Calculated properties

HfTaNb2N4 in Pmm2, neutral Hf vacancy, 32-atom cell by LDA → density of states within about 0.4 eV of the Fermi level 0.302 states/eV per atom
ZrSnS4 in P2/m, sheet, 2 layers by r²SCAN → electron affinity 6.3 eV
Y2ScInN4 in I4/mmm, (100) surface, 9.5 Å film by LDA → ionization potential 3.6 eV
B1 MgS by MACE-MPA-0 (machine-learned potential) → energy of formation -1.4 eV per atom [lab value: formation enthalpy = -345.7 kJ/mol (niningerite, 298.15 K)]
La2AgCuSi2(11-20) in P-6m2, t_film = 6.4 Å by PBEsol → work function 3.7 eV
α-quartz GeO2(0001), t_film = 5.7 Å by PBE+D3 → electron affinity 6.2 eV
CoPd(11-20) in P-6m2, t_film = 6.6 Å by PBE → net moment 1.1 μB per atom
SrAgAs in P63/mmc, substitutional Pb impurity at the Ag site, sublattice concentration 1/8 by SevenNet-l3i5 (machine-learned potential) → substitution energy 0.7 eV
InGaNSb in R3m, substitutional Cd impurity at the Ga site, sublattice concentration 1/7 by PBE (remark: doubtful) → substitution energy 0.9 eV
AlN, 2D sheet by MS2 → electron affinity 2.2 eV
InGaO3 in R32, Sn substituting for In, 1 in 8 by PBEsol → substitution energy 0.6 eV
rock-salt BaSe in Fm-3m, (110) surface, 4.7 Å film by SevenNet-l3i5 (machine-learned potential) → surface energy 0.4 J/m²
In3Na5O4 in Pmm2 by PBE → density of states within about 0.4 eV of the Fermi level 0.128 states/eV per atom
Ba2H3NO6 in P-62m by PBE+D3(BJ) → energy of formation -1.6 eV per atom
B2 PdMn in Pm-3m, substitutional Co impurity at the Mn site, sublattice concentration 1/16 by PBE → density of states within about 0.4 eV of the Fermi level 0.691 states/eV per atom, spin polarisation near the Fermi level 16.81 %, net spin moment of the cell 2.987 μB, largest spin moment on one atom 3.906 μB
HfZr2TiSi4 in Pm, neutral Hf vacancy, pure-element reservoirs, 32-atom supercell by PBE → defect formation energy 3.5 eV
TaWMo3(010) in Cm, t_film = 4.5 Å by EAM (force field) → surface energy 2.2 J/m²
L12 Pd3Fe, neutral Pd-on-Fe antisite defect, 32 atoms per supercell by PBEsol → density of states within about 0.4 eV of the Fermi level 0.970 states/eV per atom, spin polarisation near the Fermi level -39.55 %, net spin moment of the cell 30.49 μB, largest spin moment on one atom 3.334 μB
SrCu2Sb2(100) in P4/nmm, t_film = 11.5 Å by PBE+D3(BJ) → density of states within about 0.2 eV of the Fermi level 0.314 states/eV per atom
HfS3 in P21/m, substitutional I impurity at the S site (site 1 of 3), 4.17% I-doped, under +1.5% (001) epitaxial strain by r2SCAN0 (remark: doubtful: a missing or small moment may come from starting with too little spin, or none) → theoretical widest gap near the Fermi level 0.250 eV, theoretical gap between filled and empty levels 0.000 eV, net spin moment of the cell 0.000 μB, largest spin moment on one atom 0.000 μB [lab value: undoped HfS3 (P21/m): band gap = 1.95 eV]
Pd3IrPt2Ge3 in Pm by vdW-DF-C09 → energy of formation -0.3 eV per atom
RuNi2AgAl4 in R-3m, substitutional Si impurity at the Al site (next to 1 Ag, 6 Al, 4 Ni and 3 Ru), 25% Si substitution by PBE+D2 → density of states within about 0.4 eV of the Fermi level 0.341 states/eV per atom
NbMoS3 in P21/m by PBE → density of states within about 0.4 eV of the Fermi level 0.410 states/eV per atom
PbCdBr4 in P2/m, 2D sheet, 2L by HSE06@PBE → theoretical band gap 3.6 eV